| Compound | Space group | Case | Method | Remark | Result | observed |
|---|---|---|---|---|---|---|
| Σ83 (119)[1-10] symmetric tilt grain boundary in diamond-cubic C | - | - | HSE06 | from thin grains and few k-points, so it can be tenths of an eV off; a lower structure may exist | theoretical gap energy E_g 5.52 eV; E_HOMO − E_VBM,bulk -0.33 eV; energy of the lowest empty state relative to the bulk conduction-band edge -0.16 eV | - |
| aluminium nitride (AlN) | P6₃mc, hexagonal | ordered alloy formed by replacing 1 out of every 8 Al atoms with Y, wurtzite-type, uncharged Al₇YN₈ cell in space group P3m1, [0001] tensile loading with all other stresses relaxed to zero | HSE06 on r²SCAN geometries | on a coarse k-mesh that may miss the band edges | band gap at the r2SCAN peak stress (highest occupied to lowest unoccupied level, zero if the solute adds carriers) 3.32 eV | - |
| the (001) twin boundary in monoclinic ZrO2 | - | - | HSE06 | from thin grains and few k-points, so it can be tenths of an eV off; may depend on the cell's size | theoretical gap energy E_g 5.51 eV; E_HOMO − E_VBM,bulk -0.08 eV; energy of the lowest empty state relative to the bulk conduction-band edge 0.18 eV | - |
| germanium (Ge) | Fd3̄m, cubic | shear plane (111), shear direction [112̄], constant isotropic confining pressure 8 GPa, all other stresses relaxed, stress and strain zeroed after pressurization | HSE06 on r²SCAN geometries | on a coarse k-mesh that may miss the band edges | band gap at the r2SCAN maximum stress 0.00 eV | - |
| elemental silicon (Si) | Fd3̄m, cubic | ordered alloy formed by replacing 1 out of every 8 Si atoms with As, neutral Si₇As supercell, space group P4̄3m, uniaxial tension along [111], all other stress components relaxed | HSE06 on r²SCAN geometries | on a coarse k-mesh that may miss the band edges | band gap at the r2SCAN peak stress (highest occupied to lowest unoccupied level, zero if the solute adds carriers) 0.00 eV | - |
| indium monophosphide (InP) | F4̄3m, cubic | isotropic in-plane tensile strain, (111) orientation, out-of-plane lattice spacing optimized | r2SCAN | on a coarse k-mesh that may miss the band edges | band gap at the r2SCAN maximum stress 0.00 eV | - |
| trisilicon tetranitride (Si₃N₄) | P6₃/m, hexagonal | isostructural with β-Si₃N₄, under isotropic in-plane tensile strain parallel to (0001), unconstrained in the perpendicular direction | r2SCAN | on a k-mesh that may miss the band edges | theoretical bandgap under a biaxial strain of 10% 2.24 eV; theoretical bandgap under a biaxial strain of 12% 1.52 eV; theoretical bandgap under a biaxial strain of 12.8% 1.29 eV; theoretical bandgap under a biaxial strain of 14% 0.99 eV; theoretical bandgap under a biaxial strain of 16% 1.24 eV | - |
| zirconium(III) nitride (ZrN) | Fm3̄m, cubic | free-standing [111] nanowire (d = 0.62 nm), modeled as a periodic Zr₁₀N₁₀ cell of 20 atoms | PBEsol on rescaled r²SCAN geometries | - | theoretical electronic band gap 0.04 eV | undoped ZrN (Fm-3m): band gap = 0 eV (a metal, no gap) |
| aluminum(III) oxide (Al₂O₃) | R3̄c, rhombohedral | (011̄2) cleavage through a layer of interstitial H, α-Al2O3-type structure, 8.2 H atoms/nm² = 2 per 2D primitive cell, no net charge, split between atomic layers 1.35 Å apart to give two O-terminated faces | r2SCAN | on a k-mesh that may miss the band edges | theoretical energy gap E_g with the separation across the cleavage plane rigidly increased by 0.25 Å 6.16 eV; theoretical energy gap E_g with the separation across the cleavage plane rigidly increased by 0.39 Å 5.89 eV; theoretical energy gap E_g with the separation across the cleavage plane rigidly increased by 0.45 Å 5.77 eV; theoretical energy gap E_g with the separation across the cleavage plane rigidly increased by 0.65 Å 5.32 eV; theoretical energy gap E_g with the separation across the cleavage plane rigidly increased by 0.9 Å 4.77 eV; theoretical energy gap E_g with the separation across the cleavage plane rigidly increased by 1.4 Å 3.98 eV | - |
| GaAs | F-43m | ordered alloy with Mg on 1 of 8 Ga sites, neutral Ga7MgAs8 cell of symmetry F-43m, in tension along [111], other stresses relaxed | HSE06 on r²SCAN geometries | on a coarse k-mesh that may miss the band edges | band gap at the r2SCAN peak stress (highest occupied to lowest unoccupied level, zero if the solute adds carriers) 0.00 eV | - |
| the Σ19 (532)[-111] symmetric tilt grain boundary in rock-salt MgO | - | - | HSE06 | from thin grains and few k-points, so it can be tenths of an eV off | theoretical gap energy E_g 4.77 eV; E_HOMO − E_VBM,bulk 0.29 eV; energy of the lowest empty state relative to the bulk conduction-band edge -1.46 eV | - |
| lithium metatantalate (LiTaO₃) | R3c, rhombohedral | LiNbO₃ structure, sheared on the (112̄0) plane in the [11̄00] direction, all other stresses zero | r2SCAN | past the first instability in r2SCAN; on a coarse k-mesh that may miss the band edges | band gap at the r2SCAN maximum stress 4.01 eV | - |
| zinc monoxide (ZnO) | P6₃mc, hexagonal | hexagonal wurtzite, shear plane (112̄2), shear direction [112̄3̄], cell otherwise free to deform | HSE06 on r²SCAN geometries | on a coarse k-mesh that may miss the band edges | band gap at the r2SCAN maximum stress 2.53 eV | - |
| gallium mononitride (GaN) | P6₃mc, hexagonal | wurtzite phase, tensile loading along [21̄1̄0] at a fixed pressure of −2 GPa, remaining stresses relaxed, stress and strain measured from the hydrostatically loaded crystal | r2SCAN | on a k-mesh that may miss the band edges | theoretical band gap at 27.5% tensile strain 0.85 eV; theoretical band gap at 30% tensile strain 0.71 eV | - |
| SiO2 | P3121 | α-quartz structure, in tension along [2-1-10], other stresses relaxed | r2SCAN | on a k-mesh that may miss the band edges; past the first instability in r2SCAN | theoretical band gap at 35% tensile strain 2.66 eV; theoretical band gap at 36.2% tensile strain 2.46 eV | - |
| free-standing monolayer WS2 (2H) under 2% biaxial tension | - | - | dielectric-dependent range-separated hybrid r²SCAN | - | theoretical forbidden energy gap 2.42 eV | - |
| free-standing monolayer SnS (puckered) | - | - | HSE06 | - | theoretical forbidden energy gap 2.23 eV | - |
| free-standing monolayer GaTe | - | - | G₀W₀@r²SCAN | - | theoretical forbidden energy gap 2.87 eV | - |
| NaCl | Fm-3m | cleavage on the (211) plane, cut between atomic planes 1.14 Å apart, with Na and Cl outermost on both sides | r2SCAN | on a k-mesh that may miss the band edges | theoretical energy gap E_g with the separation across the cleavage plane rigidly increased by 0.15 Å 5.95 eV; theoretical energy gap E_g with the separation across the cleavage plane rigidly increased by 0.3 Å 5.83 eV; theoretical energy gap E_g with the separation across the cleavage plane rigidly increased by 0.45 Å 5.66 eV; theoretical energy gap E_g with the separation across the cleavage plane rigidly increased by 0.6 Å 5.48 eV; theoretical energy gap E_g with the separation across the cleavage plane rigidly increased by 0.8 Å 5.22 eV; theoretical energy gap E_g with the separation across the cleavage plane rigidly increased by 0.85 Å 5.15 eV | - |
| gallium sesquioxide (Ga₂O₃) | C2/m, monoclinic | β-Ga2O3 structure, b < c < a, β = 104°, uniaxial compression along [100], all other stress components relaxed | r2SCAN | on a coarse k-mesh that may miss the band edges | band gap at the r2SCAN maximum stress 3.16 eV | - |
| the (212) twin boundary in monoclinic HfO2 | - | - | r2SCAN | from thin grains and few k-points, so it can be tenths of an eV off; the two grains' band edges are offset, which narrows the gap | theoretical gap energy E_g 4.19 eV | - |
| free-standing monolayer 2H-WTe2 | - | - | rev-vdW-DF2 | - | theoretical forbidden energy gap 1.10 eV | - |
| lithium metaniobate (LiNbO₃) | R3c, rhombohedral | LiNbO₃-type crystal, 1D strain normal to (112̄0), transverse cell dimensions held constant | HSE06 on r²SCAN geometries | on a coarse k-mesh that may miss the band edges | band gap at the r2SCAN maximum stress 4.78 eV | - |
| carborundum (SiC) | F4̄3m, cubic | tensile axis ∥ [110], all other σ_ij = 0 | HSE06 on r²SCAN geometries | on a coarse k-mesh that may miss the band edges | band gap at the r2SCAN maximum stress 0.00 eV | - |